First-principles data

Ca2HgO2Br2 (C2/m) by LDA -> calculated Eg 2.7 eV
PbRuO3 (P21/m) by HSEsol -> calculated Eg 1.2 eV
MnPd2Co3 (C2/m) by HSE06 -> calculated Eg 0.0 eV
MnFe2Co4Pt2 (P3m1), ε_biax = +2% in the (0001) plane, all other strains zero by HSE06 -> calculated Eg 0.0 eV
C10H10Cl4N2Pt (C2/m), pressure: 1.5 GPa by HSE06+D3(BJ) -> calculated Eg 2.1 eV
Au4In3Sb3 (P3m1), (0001)-plane biaxial strain: +1% by PBEsol -> calculated Eg 0.0 eV
AgPS (Pnma), pressure: 1.5 GPa by PBEsol -> calculated Eg 0.0 eV
WMn2InB4 (Pmmm) by HSE06 -> calculated Eg 0.0 eV
ScInSeTe2 (R-3m), R-3m order with 33% unlike pairs by HSE06+D3(BJ) -> calculated Eg 0.7 eV
C26H16O2 (P21/c), pressure: 1 GPa by HSE06+D3 -> calculated Eg 2.5 eV
PrLuSe3 (Cmcm) by HSE06 -> calculated Eg 1.0 eV [measured: optical gap 1.56 eV (at an unstated temperature, by diffuse reflectance)]
Y3ScO6 (R-3) by DD-RSH-CAM -> calculated Eg 7.5 eV
AlSCl (R3m) by DD-r2SCANH -> calculated Eg 6.1 eV
LiP2VS6 (P2/c) by rev-vdW-DF2 (remark: not the ground state) -> calculated Eg 0.0 eV
LaInS2 (R-3m), (0001)-plane biaxial strain: +1.5% by evGW0@r2SCAN -> calculated Eg 2.5 eV
Na2ZnSiTe4 (I-4), at 2 GPa by r2SCAN -> calculated Eg 1.6 eV
ordered Mg0.4Zn0.6S0.4Te0.6 (R3m) by HSE06 -> calculated Eg 1.6 eV
Ta2NbMo3 (R-3m), on the lattice of Hf2NbMo3 by HSE06 -> calculated Eg 0.0 eV
HfRh5 (Cmmm), (001)-plane biaxial strain: +1% by HSE06 -> calculated Eg 0.0 eV
Ca3GeO (Imma) by optB88-vdW (remark: doubtful: the gap is so narrow that the bands may be crossed or inverted) -> calculated Eg 0.1 eV [measured: band gap 0.8 eV (powder, diffuse reflectance)]
ordered SbGaS0.5Se2.5 (Cm) by r2SCAN+D3(BJ) -> calculated Eg 0.3 eV
CsPo (Pbam) by B3PW91 -> calculated Eg 1.8 eV
YNi4Si6 (I-42m) by rev-vdW-DF2 -> calculated Eg 0.0 eV
V2Sn3Se10 (P-3m1), pressure: 2 GPa by PBEsol+DMFT -> calculated Eg 0.0 eV
Si5Se5S (Cm) by SOGGA -> calculated Eg 0.0 eV
Ca5Mg4Al (P4/mmm) by HSE06 -> calculated Eg 0.0 eV
BaAgN (C2/c) by PBE0 -> calculated Eg 1.8 eV
Bi2TeO6 (Aea2), +0.75% biaxial strain in the (001) plane by HSE06 -> calculated Eg 2.7 eV
MgCrF5 (C2/c), lattice fixed to that of MnCrF5 by HSEsol -> calculated Eg 4.5 eV
omega-titanium, +2.4% [11-20]/[1-100] shear strain by PBEsol -> calculated Eg 0.0 eV [measured: unstrained Ti (hexagonal): band gap 0 eV (a metal, no gap)]
C22H4F8O2 (P-1) by SCAN -> calculated Eg 2.0 eV
ordered ZrSi1.25Ge0.75 (Cm) by rMS-RPBEl -> calculated Eg 0.0 eV